Calculated properties

LDA predicts that Mn3Sn in Pm-3n (remark: not the ground state) has a net spin moment of 0.65 μ_B/atom.

PBEsol predicts that Al3Cu4 in I4/mmm (uniaxial strain ∥ [001]: +0.5%) has a mean atomic volume of 12.8 Å³ per atom.

HLE17 predicts that 3R-MoSe2 in R3m (+2% axial strain along [0001] at fixed cross-section) (remark: doubtful: the k-points may have missed a band edge, or a crossing of bands) has an average electron effective mass of 0.99 m_0. In the lab, MoSe2 (1H monolayer, P63/mmc) shows an electron mass of 0.8 m_e (monolayer, temperature dependence of Shubnikov-de Haas oscillation amplitude).

r2SCAN+D3(BJ) gives TaSe2 in Fmm2 (-1% equibiaxial strain in (010)) a distance from Se to its farthest first-shell neighbor of 2.584 Å and a perpendicular strain ε⊥ along the (010) normal of 0.248 %.

HSE06 gives inverse spinel Fe3O4 ([110], [001] shear strain component = +4.5%) a highest spin moment of any atom of 4.129 Bohr magnetons. In the lab, unstrained Fe3O4 (Fd-3m) shows an ordered moment of 3.82 μB (for Fe, A site, polarized neutron diffraction).

PET-OMat-S (machine-learned potential) predicts that Zn4P6N12S in I-43m has an E_form of -0.59 eV atom⁻¹.

HSE06 gives LiYTi2O6 in R3 a calculated smallest valence-to-conduction band gap at the same k-point of 4.872 eV.

SCAN0 predicts that C2H6Cd in P21/c (at p = 4 GPa) has a calculated bandgap of 5.78 eV.

r²SCAN gives W2B in I4/mcm (at p = 9 GPa) a dilatation ΔV/V of -2.440 %.

r²SCAN predicts that La4NiPdN4 in Cmmm (+1.2% equibiaxial strain in (001)) has a lattice parameter a of 5.356 Å, a b of 12.64 Å, a cell parameter along the c axis of 5.244 Å, a mass density of 7.266 g/cm3, an average nearest-neighbour interatomic distance of 2.177 Å and a shortest Pd–neighbor distance in the first coordination shell of 2.102 Å.

MACE-MPA-0 (machine-learned potential) gives Ti2VW3 in P4/mmm (remark: without LO-TO splitting) a top zone-centre optical mode of 241 cm^-1.

r²SCAN gives ordered Rb0.5Na0.5BaP in P-4m2 an average electron effective mass of 0.29 m_0.

SevenNet-l3i5 (machine-learned potential) gives LiAgHgSiTe4 in Pc a polycrystalline shear modulus in the Voigt-Reuss-Hill approximation of 10.76 GPa, a Hill Young's modulus EH of 28.64 GPa, a νH of 0.331, a vL (polycrystal) of 2.768 km s⁻¹, a transverse elastic wave velocity in the polycrystal of 1.393 km s⁻¹ and a Debye temperature (elastic) of 146.5 K.

optB88-vdW gives Co3CuIn2 in P3m1 a mean density of states in a window of roughly ±0.2 eV centred on EF of 1.112 states/eV per atom, a degree of spin polarisation around EF of -66.54 % and a highest spin moment of any atom of 1.518 Bohr magnetons.

r²SCAN gives CuAsN2 in I-42d a mean atomic volume of 11.1 Å³ per atom.

PET-OMat-S (machine-learned potential) gives BAl3Sb2As2 in Cmm2 an E_form of -0.04 eV atom⁻¹.